Simulation summary

alpha-manganese arsenide (space group P63/mmc)
functional: r²SCAN0
Mn spin moment: 4.29 μB
As spin moment: 0.33 μB
expt.: ordered moment = 2.7 μB (NiAs type, powder, for Mn, 293 K, magnetic form factor extrapolated to zero scattering vector, neutron diffraction), ordered moment = 0.23 μB (NiAs type, for As, magnitude only, polarized neutron diffraction)

monoclinic molybdenum dioxide
functional: BLYP
average volume per atom: 12 Å³/atom
expt.: volume = 10.83 Å³/atom (diffraction)

rhombohedral chromium tribromide
functional: LDA
magnetization M: 0.8 μB per atom
expt.: saturation moment per atom = 0.75 μB (BiI3 type, saturation magnetization, easy axis c)

B2 ZrRu (space group Pm-3m)
functional: vdW-DF2
average volume per atom: 19 Å³/atom
expt.: volume = 17.16 Å³/atom (diffraction)

Mg4Nb2O9 (space group P-3c1)
functional: r²SCANh
calculated bandgap energy: 5.1 eV

Ag2Cs2S4Ti (space group P42/mcm), using the r2SCAN-rVV10 relaxed structure
functional: HSE
calculated bandgap energy: 2.4 eV
expt.: band gap = 2.44 eV (optical absorption)

Ir3Ge7-type molybdenum antimonide
functional: r²SCAN
cohesive energy (Ec): 3.45 eV per atom

Mo3Ni2O8 (space group P63mc)
functional: GGA-PBEsol
Ni spin moment: 1.37 μB
expt.: ordered moment = 1.1 μB (hexagonal, polar honeycomb M2Mo3O8 type, single crystal, for Ni, 2 K, single-crystal neutron diffraction)